Calculated properties

When triclinic BiZrO4 (space group No. 2) is calculated with DFT-HSE06, the calculated band gap E_g is 2.26 eV. When C4H2ON3ClF6 (space group P-1) is calculated with GW (G₀W₀@r²SCAN), the calculated band gap E_g is 6.49 eV. When tetragonal dihafnium silicide (Hf2Si) (space group No. 140) is calculated with DFT-r2SCAN, the calculated band gap E_g is 0.00 eV. Experimentally, K2ZnTe2 (Ibam) has a band gap of 3.0 eV (powder, optical). We ran DFT-HSE06 on orthorhombic K2ZnTe2 (space group No. 72) and found that its calculated band gap E_g is 2.89 eV.